- Pd2InAl3 [Fmm2], -1% biaxial strain in the (100) plane: PBEsol DOS within ~0.2 eV of EF 0.402 states/eV per atom, direction-averaged in-plane stress σip (positive for tension) -1.389 GPa
- TiSi [Cmmm], under biaxial strain of +2% in the (001) plane: LDA DOS within ~0.2 eV of EF 0.556 states/eV per atom, strain energy 7.616 meV per atom, direction-averaged in-plane stress σip (positive for tension) 4.241 GPa
- InCuO2 [P3m1]: PBE DOS within ~0.2 eV of EF 0.449 states/eV per atom, mean Fermi velocity ⟨vF⟩ 1.882 10⁵ m/s
- Al3CuIr [P3m1], (10-10) plane strained biaxially by -3.6%, remaining dimensions unchanged: PBEsol DOS within ~0.2 eV of EF 0.200 states/eV per atom
- InGaNSb [R3m]: LDA DOS within ~0.2 eV of EF 0.204 states/eV per atom
- W2Ta2C3N [Fmm2], under biaxial strain of -3% in the (001) plane: PBE DOS within ~0.2 eV of EF 0.355 states/eV per atom, strain energy 50.70 meV per atom, direction-averaged in-plane stress σip (positive for tension) -25.84 GPa
- GaSb [I-4m2], uniaxially strained by -2.25% along [110]: PBEsol DOS within ~0.2 eV of EF 0.393 states/eV per atom, mean Fermi velocity ⟨vF⟩ 12.01 10⁵ m/s, σ (uniaxial, tension positive) -2.552 GPa
- PbAu2PSb [Amm2], uniaxially strained by +1.2% along [010]: PBE DOS within ~0.2 eV of EF 0.348 states/eV per atom
- CaMnBi2 [P4/nmm], +1.2% biaxial strain in the (100) plane: LDA DOS within ~0.2 eV of EF 0.294 states/eV per atom, maximum local spin moment 4.146 Bohr magnetons [experiment: unstrained CaMnBi2 (P4/nmm): ordered moment = 3.68 μB (single crystal, for Mn, 50 K, single-crystal neutron diffraction)]
- Sn2NiPd [Pmn21]: PBE DOS within ~0.2 eV of EF 0.273 states/eV per atom
- VCr2Te4 [C2/m], under biaxial strain of -3% in the (001) plane: LDA DOS within ~0.2 eV of EF 0.611 states/eV per atom, near-EF spin polarization 35.64 %, maximum local spin moment 2.795 Bohr magnetons
- MgPb [Pmma]: PBE DOS within ~0.2 eV of EF 0.427 states/eV per atom, mean Fermi velocity ⟨vF⟩ 10.91 10⁵ m/s
- Ni5PdFeMn [Amm2], uniaxially strained by -2.4% along [010]: PBE DOS within ~0.2 eV of EF 0.713 states/eV per atom, near-EF spin polarization -45.35 %, maximum local spin moment 3.438 Bohr magnetons, strain energy 3.090 meV per atom, σ (uniaxial, tension positive) -3.387 GPa
- PdNi3Ge2Si2 [Pm]: PBEsol DOS within ~0.2 eV of EF 0.275 states/eV per atom
- Cr2TiS4 [C2/m], -2% uniaxial strain along [001]: PBEsol DOS within ~0.2 eV of EF 0.518 states/eV per atom, near-EF spin polarization 26.51 %, maximum local spin moment 2.376 Bohr magnetons, strain energy 2.450 meV per atom, σ (uniaxial, tension positive) -2.471 GPa
- La2Sc2SnSi [I4mm]: r2SCAN DOS within ~0.2 eV of EF 1.225 states/eV per atom
- Zn2NdSi2 [I4/mmm]: PBEsol DOS within ~0.2 eV of EF 1.471 states/eV per atom, near-EF spin polarization 69.38 %, maximum local spin moment 3.114 Bohr magnetons
- VWSe4 [P-6m2]: r2SCAN DOS within ~0.2 eV of EF 0.094 states/eV per atom, near-EF spin polarization -44.29 %, maximum local spin moment 1.002 Bohr magnetons
- Ag [Fm-3m]: r2SCAN DOS within ~0.2 eV of EF 0.258 states/eV per atom, mean Fermi velocity ⟨vF⟩ 14.70 10⁵ m/s
- OsMgP2 [R3m]: SCAN DOS within ~0.2 eV of EF 0.856 states/eV per atom, mean Fermi velocity ⟨vF⟩ 3.335 10⁵ m/s
- hexagonal diamond Sn: LDA (remark: doubtful) DOS within ~0.2 eV of EF 0.052 states/eV per atom
- In3Mg [Pm-3m]: PBE DOS within ~0.2 eV of EF 0.375 states/eV per atom, mean Fermi velocity ⟨vF⟩ 13.13 10⁵ m/s
- Pd: LDA (VWN) DOS within ~0.2 eV of EF 2.123 states/eV per atom, mean Fermi velocity ⟨vF⟩ 2.966 10⁵ m/s
- ScCrC2 [P63/mmc]: MS2 DOS within ~0.2 eV of EF 0.415 states/eV per atom
- Ni4NdCsAs4 [C2/m]: PBEsol DOS within ~0.2 eV of EF 2.049 states/eV per atom, near-EF spin polarization 68.08 %, maximum local spin moment 3.191 Bohr magnetons
- Sn2Au3Pd3 [Pmm2], under an applied pressure of 8 GPa: r2SCAN DOS within ~0.2 eV of EF 0.344 states/eV per atom
- SiIn [P63mc]: rSCAN DOS within ~0.2 eV of EF 0.480 states/eV per atom, mean Fermi velocity ⟨vF⟩ 7.756 10⁵ m/s, energy difference ΔE with respect to the I-4m2 phase -2.91 meV per atom
- Sn2Ni3Sb2 [Cm], under biaxial strain of -0.8% in the (001) plane: PBEsol DOS within ~0.2 eV of EF 0.403 states/eV per atom, strain energy 1.363 meV per atom, direction-averaged in-plane stress σip (positive for tension) -1.498 GPa
- Ti3VSi4 [Pmmm]: r²SCAN+D3(BJ) DOS within ~0.2 eV of EF 0.576 states/eV per atom
- Al3Ag2Co [P3m1], uniaxially strained by -1% along [1-100]: PBE DOS within ~0.2 eV of EF 0.526 states/eV per atom, near-EF spin polarization -17.33 %, maximum local spin moment 0.541 Bohr magnetons, strain energy 0.367 meV per atom, σ (uniaxial, tension positive) -0.779 GPa
- SiGe [P63/mmc]: r2SCAN (remark: doubtful) DOS within ~0.2 eV of EF 0.320 states/eV per atom, mean Fermi velocity ⟨vF⟩ 12.10 10⁵ m/s
- TaFeBa2O6 [P4/mmm]: LAK DOS within ~0.2 eV of EF 0.069 states/eV per atom, near-EF spin polarization -45.77 %, maximum local spin moment 4.150 Bohr magnetons